chalcopyrite copper indium telluride by PBEsol -> bulk modulus 51 GPa; vs expt.: bulk modulus = 45 GPa (at room temperature)
L12 trinickel silicide by HSE06 -> bulk modulus 235 GPa